Calculated properties

Within PBE, a sheet of ZrTe2 (-0.5% uniaxial strain along a shortest lattice vector) is found to have a D(E) averaged from about 0.2 eV below to about 0.2 eV above E_F of 0.307 states/eV per atom, an E_strain of 0.153 meV per atom and a uniaxial stress as force per unit width (positive for tension) of -0.170 N/m. Ga₂RuLi (Fm-3m) was studied in r2SCAN, where its calculated band gap equals 0.00 eV. Si₇C₆Ge (R3m) (external pressure of 1.5 GPa) was studied in rev-vdW-DF2, where its mean atomic volume equals 11.9 Å³/atom. Within PBE+D3(BJ), ReMoW₂S₈ (P3m1) (external pressure of 2 GPa) is found to have a D(E) averaged from about 0.4 eV below to about 0.4 eV above E_F of 0.243 states/eV per atom. CdHgTe₂ (R3m) was studied in PBEsol, where its G_Hill equals 14.05 GPa, its E_VRH equals 37.88 GPa, its elastic tensor component C11 equals 64.84 GPa, its elastic tensor component C12 equals 32.44 GPa, its elastic tensor component C13 equals 28.08 GPa and its elastic tensor component C33 equals 67.94 GPa. Ge2NF (Pmn21) was studied in rev-vdW-DF2, where its mean atomic volume equals 14.7 Å³/atom. α-Zr (P6₃/mmc) was studied in AM05 (remark: doubtful), where its avg. Fermi velocity v_F equals 2.934 10⁵ m/s. KLaCr2O6 (P4/mmm) (at 2 GPa) was studied in LDA, where its D(E) averaged from about 0.2 eV below to about 0.2 eV above E_F equals 0.512 states/eV per atom, its DOS spin polarization near E_F equals 98.94 % and its highest spin magnetic moment among all atomic sites equals 2.005 Bohr magnetons. In experiments on V2LiO4 (Fd-3m), the volume is 10.00 Å³/atom (295 K, diffraction). Within PBE, V₂LiO₄ (P2₁/m) is found to have a mean atomic volume of 11.0 Å³/atom. NiCo₂Mo₂Si₄ (P3m1) (biaxial ε_∥ = -1.5%, (0001) plane) was studied in PBEsol, where its D(E) averaged from about 0.2 eV below to about 0.2 eV above E_F equals 0.422 states/eV per atom, its E_strain equals 6.174 meV per atom and its ⟨σ_∥⟩ (tension positive) equals -4.995 GPa. Within PBE, ZnHgTe₂ (R3m) is found to have a cell length a of 4.534 angstrom, a c of 22.27 angstrom, a ρ of 6.549 g cm⁻³ and a mean NN distance of 2.730 angstrom. Within rVV10, AlBN₂ (Pmm2) (external pressure of 4.5 GPa) is found to have a hole effective mass m_h* harmonically averaged over directions of 1.293 m₀. NbCu₄Li₃O₈ (C2/m) (uniaxially strained by +2.4% along [001]) was studied in MACE-MPA-0 (machine-learned potential), where its mean atomic volume equals 10.2 Å³/atom. In₃TeSeS (Cm) was studied in PBE+D3(BJ), where its mean atomic volume equals 30.7 Å³/atom. Within PBEsol, NiFeB₂ (P2₁/m) is found to have a mean atomic volume of 7.7 Å³/atom. AlGaP₂ (Cm) was studied in r2SCAN, where its mean atomic volume equals 20.4 Å³/atom. Within PET-OMat-S (machine-learned potential), FePdB2 (I-4m2) is found to have a G_Hill of 73.83 GPa, an E_VRH of 199.0 GPa, an elastic tensor component C11 of 305.9 GPa, an elastic tensor component C12 of 157.4 GPa, an elastic tensor component C13 of 195.8 GPa and an elastic tensor component C33 of 250.3 GPa. AuInSb₂ (P3m1) was studied in PET-OMat-S (machine-learned potential), where its elastic tensor component C44 equals 5.28 GPa. Within r2SCAN+rVV10, AuO2 (Fmmm) (-1.5% biaxial strain in the (001) plane) is found to have a cell length a of 2.985 angstrom, a cell parameter along the b axis of 6.421 angstrom, a c of 9.639 angstrom, a ρ of 8.232 g cm⁻³, a mean NN distance of 1.952 angstrom and a minimum first-shell coordination distance d_min of O of 1.952 angstrom. NbHfC₂ (P-6m2) was studied in PBEsol, where its formation enthalpy equals -0.21 eV atom⁻¹. CdPbCl₄ (P4/mmm) was studied in LDA, where its lowest zone-center optical phonon frequency (negative if imaginary) equals -72.70 cm-1. NiMg₂Rb₃F₉ (P6₃/mmc) was studied in PBE+U, where its cell length a equals 5.934 angstrom and its c equals 14.41 angstrom. SnGeS₃Se (Ima2) (biaxial ε_∥ = +3%, (001) plane) was studied in r2SCAN, where its mean atomic volume equals 23.7 Å³/atom. Within PBEsol, GaInAsSb (Pmm2) (external pressure of 2 GPa) is found to have a mean atomic volume of 22.1 Å³/atom.